With MACE-MPA-0 (machine-learned potential), we obtain for Al2Ca2Se5 (space group Ima2) a shear modulus (Hill average) of 20.79 GPa, a Young's modulus (Hill average) of 54.66 GPa, a Poisson's ratio (Hill average) of 0.315, a longitudinal speed of sound in a polycrystal of 4.443 km/s, a transverse speed of sound in a polycrystal of 2.310 km/s and an elastic Debye temperature of 263.1 K.
Calculations on BaNbNiAs2 (space group I-4m2) with rSCAN yield a density of states within about 0.2 eV of the Fermi level of 0.728 states/eV per atom.
With HSE06, we obtain for Cd2Zn3Se3TeS (space group Cm) (on the lattice of Mg2Zn3Se3TeS) a computed band gap of 1.5 eV.
With r2SCAN, we obtain for NiPdAg3 (space group P2/m) (at 8 GPa) (remark: doubtful) a spin polarisation near the Fermi level of -37.63 % and a largest spin moment on one atom of 0.613 μB.
With HSE06, we obtain for TiRh2In (space group Fm-3m) (on the lattice of MgRh2In) (remark: without LO-TO splitting) a highest zone-center phonon of 208 cm-1.
Calculations on Ta4TiHf3Ge4 (space group I4mm) with r2SCAN+SOC yield a density of states within about 0.4 eV of the Fermi level of 0.420 states/eV per atom and an energy of mixing from HfTaGe and TiTaGe in the P4/nmm structure of 8.302 meV/atom.
With r2SCAN, we obtain for In2PAs (space group R3m) (+1% biaxial strain in the (0001) plane) a volume of 27 Å³/atom.
Calculations on TeSe3O (space group P1) (-1% biaxial strain in the (010) plane) with HSE06 yield a computed smallest direct gap of 2.313 eV.
With HSE06, we obtain for Sc4Ca3O9 (space group R3) a computed smallest direct gap of 5.786 eV.
Calculations on SnCd2SiAs4 (space group I-4) with HSE06 yield a volume of 26 Å³/atom.
Calculations on ZnCaAsF (space group P4/nmm) with PBEsol yield an elastic constant C33 of 91.77 GPa, an elastic constant C44 of 29.41 GPa, a Poisson's ratio (Hill average) of 0.280, a longitudinal speed of sound in a polycrystal of 4.729 km/s, a transverse speed of sound in a polycrystal of 2.613 km/s and an elastic Debye temperature of 337.7 K.
With HSE06, we obtain for Rh2Cd3In (space group Fmmm) a density of states within about 0.4 eV of the Fermi level of 0.303 states/eV per atom, a shear modulus (Hill average) of 48.80 GPa, a Young's modulus (Hill average) of 125.7 GPa, a highest zone-centre vibration of the computed cell of 231.6 cm⁻¹, an energy of mixing from RhIn2 and RhCd2 in the I4/mcm structure of -46.80 meV/atom and a Poisson's ratio (Hill average) of 0.288.
Calculations on Zn3CdTe4 (space group R3m) (+3% uniaxial strain along [11-20]) with HSE06 yield a computed band gap of 1.8 eV.
Calculations on MoNbSe3Te (space group P3m1) (-3% biaxial strain in the (0001) plane) with MS1 yield a density of states within about 0.2 eV of the Fermi level of 0.577 states/eV per atom.
With SOGGA, we obtain for alpha-yttrium dicarbide a lowest optical phonon at the zone centre (negative if imaginary) of 347.4 cm⁻¹.
With PBEsol, we obtain for AlB2-type HfB2 (space group P6/mmm) a volume of 10 Å³/atom. Experiment gives HfB2 (P6/mmm) a volume of 9.90 Å³/atom (diffraction).